DFT results

| compound | symmetry | case | functional | result | observed |
|---|---|---|---|---|---|
| Nb1 W1 | Cmmm, No. 65 | - | LDA | density ρ 14.21 g/cm³; average nearest-neighbor distance ⟨dNN⟩ 2.754 Å; length of lattice vector a 3.187 Å; unit-cell edge length b 4.493 Å; lattice constant c 4.517 Å; ⟨d⟩ from the Nb site to its 8 NNs 2.759 Å | - |
| WC-type niobium nitride | - | - | r2SCAN | density ρ 8.173 g/cm³; average nearest-neighbor distance ⟨dNN⟩ 2.231 Å; length of lattice vector a 2.953 Å; lattice constant c 2.877 Å; minimum nearest-neighbour distance for Nb 2.231 Å | a = 2.94, c = 2.79 Å (diffraction); NbN (cubic, Fm-3m): density = 8.47 g/cm³ (298 K) |
| MgZrIr6Si4 | P6/mmm | - | PBE | density ρ 11.98 g/cm³; average nearest-neighbor distance ⟨dNN⟩ 2.544 Å; length of lattice vector a 5.467 Å; lattice constant c 7.397 Å; ⟨d⟩ from the Mg site to its 20 NNs 3.304 Å | - |
| Cd1 Cu3 O4 | P3m1, No. 156 | - | PBE | density ρ 5.955 g/cm³; average nearest-neighbor distance ⟨dNN⟩ 1.985 Å; length of lattice vector a 3.266 Å; lattice constant c 11.08 Å; ⟨d⟩ from the Cu site to its 4 NNs 1.981 Å | - |
| In2O3 (indium oxide) | C2/m, No. 12 | - | PBEsol | density ρ 6.971 g/cm³; average nearest-neighbor distance ⟨dNN⟩ 2.090 Å; length of lattice vector a 12.12 Å; unit-cell edge length b 3.313 Å; lattice constant c 6.865 Å; conventional-cell β 106.3 deg | In2O3 (D5_3, Ia-3): density = 7.179 g/cm³ |
| Fe2P-type MnFeP | - | - | r2SCAN | density ρ 6.813 g/cm³; average nearest-neighbor distance ⟨dNN⟩ 2.328 Å; length of lattice vector a 6.106 Å; lattice constant c 3.210 Å; ⟨d⟩ from the P site to its 9 NNs 2.376 Å | - |
| ordered Si0.75Ge0.25O2 | Immm, No. 71 | - | PBE | density ρ 4.660 g/cm³; average nearest-neighbor distance ⟨dNN⟩ 1.789 Å; length of lattice vector a 5.497 Å; unit-cell edge length b 6.050 Å; lattice constant c 6.104 Å; ⟨d⟩ from the Si site to its 6 NNs 1.808 Å | - |
| Ag2 Lu1 Ni1 O4 | C2/m, No. 12 | - | PBE | density ρ 7.805 g/cm³; average nearest-neighbor distance ⟨dNN⟩ 2.037 Å; length of lattice vector a 12.58 Å; unit-cell edge length b 3.265 Å; lattice constant c 5.365 Å; conventional-cell β 97.52 deg | - |
| Li2 Nb1 S6 Sb1 | R3, No. 146 | - | PBE | density ρ 3.469 g/cm³; average nearest-neighbor distance ⟨dNN⟩ 2.418 Å; length of lattice vector a 6.382 Å; lattice constant c 17.14 Å; ⟨d⟩ from the Sb site to its 6 NNs 2.608 Å | - |
| In1 Ni1 Sb2 | P-4m2, No. 115 | - | PBEsol | density ρ 6.324 g/cm³; average nearest-neighbor distance ⟨dNN⟩ 2.543 Å; length of lattice vector a 4.530 Å; lattice constant c 5.335 Å; ⟨d⟩ from the Ni site to its 4 NNs 2.426 Å | - |
| Mg1 S3 Zn2 | Cc, No. 9 | - | r2SCAN | density ρ 3.387 g/cm³; average nearest-neighbor distance ⟨dNN⟩ 2.350 Å; length of lattice vector a 6.704 Å; unit-cell edge length b 11.63 Å; lattice constant c 6.695 Å; conventional-cell β 109.3 deg | - |
| In3As2Sb | Cm | Cm order with 44% unlike pairs | PBEsol | density ρ 5.620 g/cm³; average nearest-neighbor distance ⟨dNN⟩ 2.666 Å; length of lattice vector a 22.90 Å; unit-cell edge length b 4.411 Å; lattice constant c 7.642 Å; conventional-cell β 109.4 deg | - |
| vacancy-ordered double perovskite K2TiCl6 | Fm-3m | -1.6% uniaxial strain along [110] | PBEsol | density ρ 2.471 g/cm³; average nearest-neighbor distance ⟨dNN⟩ 2.565 Å; shortest Ti–neighbor distance in the first coordination shell 2.329 Å; maximum first-shell bond length around titanium 2.338 Å; mean transverse normal strain 0.443 % | unstrained K2TiCl6 (Fm-3m): density = 2.4 g/cm³ (298 K) |
| Al2 Co1 | P-3m1, No. 164 | spins alternating (10-10) planes | LDA | density ρ 4.811 g/cm³; average nearest-neighbor distance ⟨dNN⟩ 2.401 Å | - |
| SnSe2 | Pa-3 | - | PBE+D3(BJ) | density ρ 6.130 g/cm³; average nearest-neighbor distance ⟨dNN⟩ 2.744 Å; length of lattice vector a 6.692 Å; minimum nearest-neighbour distance for Sn 2.744 Å | SnSe2 (trigonal, P-3m1): density = 6.01 g/cm³ |
| ordered PbS0.5Se0.5 | P4/mmm, No. 123 | - | PBE | density ρ 7.622 g/cm³; average nearest-neighbor distance ⟨dNN⟩ 3.057 Å; length of lattice vector a 4.327 Å; lattice constant c 6.114 Å; minimum nearest-neighbour distance for Pb 3.057 Å | - |